Simulation summary

[LDA] SrO2 (space group I4/mmm), -2% uniaxial strain along [100]: total energy per atom referenced to zero strain = 2.650 meV/atom, σ (uniaxial, tension positive) = -3.226 GPa
[r2SCAN] LaGa2 (space group P6/mmm), +1% uniaxial strain along [1-100] (remark: without LO-TO splitting): top zone-centre optical mode = 243 cm-1
[HSE06] Ba4Sn2As5 (space group P2/m): mean density of states in a window of roughly ±0.4 eV centred on E_F = 0.395 states/eV per atom
[PBEsol] TaNi2Al5 (space group I4/mmm): mean density of states in a window of roughly ±0.2 eV centred on E_F = 0.290 states/eV per atom, Hill shear modulus = 91.26 GPa, VRH Young's modulus = 227.6 GPa, elastic constant C11 = 269.1 GPa, elastic constant C12 = 72.58 GPa, elastic constant C13 = 108.0 GPa
[SevenNet-0 (machine-learned potential)] Li2YbErF8 (space group I-4) (remark: without LO-TO splitting): top zone-centre optical mode = 409 cm-1
[rev-vdW-DF2] PbO (space group P63mc): theoretical band gap E_g = 1.2 eV; vs lab value: PbO (P4/nmm): band gap = 1.94 eV (300 K, optical absorption)
[PBEsol] NaGeBiTe3 (space group P3m1): CBM effective mass = 0.16 m₀
[PBEsol] Gd2CN2O2 (space group P-3m1), (0001)-plane biaxial strain: +0.75%: V/N = 14 Å3/atom
[SevenNet-l3i5 (machine-learned potential)] Zr3Fe2Ni (space group I4/mmm): V/N = 16 Å3/atom
[HSE06] La3NiO (space group Pm-3m): mean density of states in a window of roughly ±0.2 eV centred on E_F = 0.699 states/eV per atom
[vdW-DF2] rock-salt CsCl (space group Fm-3m): V/N = 42 Å3/atom; vs lab value: volume = 43.24 Å³/atom (diffraction)
[vdW-DF-cx] PdNb2Se6 (space group C2/m), -1.5% biaxial strain in the (100) plane: mean density of states in a window of roughly ±0.2 eV centred on E_F = 0.527 states/eV per atom
[r2SCAN] α-Sr2VO4 (space group I4/mmm), -1% biaxial strain in the (100) plane: mean density of states in a window of roughly ±0.2 eV centred on E_F = 0.294 states/eV per atom, spin polarization around the Fermi energy = 96.65 %, maximum spin magnetic moment on a single atom = 0.991 μ_B, total energy per atom referenced to zero strain = 2.578 meV/atom, mean in-plane normal stress in the tension-positive convention = -2.882 GPa
[PBEsol] CaB2GeO6 (space group R-3): CBM effective mass = 1.36 m₀
[HSE06+D3(BJ)] orthorhombic antimony trisulfide: theoretical smallest valence-to-conduction band gap at the same k-point = 1.834 eV, median of the energy distribution of optical transitions = 3.741 eV; vs lab value: smallest direct gap = 1.72 eV (single crystal, direct, optical absorption)
[r2SCAN] Mn3Co2PtNi2 (space group Fmm2), -2.4% biaxial strain in the (001) plane (remark: doubtful: it relaxed to a cell whose proportions differ from the given one's by over 8%): V/N = 12 Å3/atom
[HSE06] NaUSe4 (space group R-3m) (remark: doubtful: this method may have relaxed the cell to another structure than the given one): V/N = 26 Å3/atom
[r2SCAN] La2Ga2In2O (space group I4/mmm): mean density of states in a window of roughly ±0.2 eV centred on E_F = 0.562 states/eV per atom
[LDA] TaCr3S8 (space group R-3m), spins parallel: V/N = 17 Å3/atom
[r2SCAN+D3(BJ)] C7H3ClN2O2 (space group P-1): lattice parameter a = 7.103 Å, lattice constant b = 7.481 Å, c-axis lattice parameter = 7.687 Å, D_calc = 1.661 g/cm^3, mean NN distance = 1.223 Å, shortest N–neighbor distance in the first coordination shell = 1.156 Å; vs lab value: a = 7.226, b = 7.761, c = 7.797 Å (single crystal, 294 K, single-crystal X-ray diffraction, on the paper's own axes)
[M11-L] Mg3CdZn2Te6 (space group Cm): theoretical band gap E_g = 2.5 eV
[SevenNet-0 (machine-learned potential)] Hf2Ti2In2AlGa (space group Pmm2): heat of formation = -0.4 eV/atom
[SevenNet-0 (machine-learned potential)] Mo10CuNiAl4 (space group I-42m) (remark: without LO-TO splitting): top zone-centre optical mode = 322 cm-1
[r2SCAN] La2Ni4Sb2CN (space group C2/m): V/N = 17 Å3/atom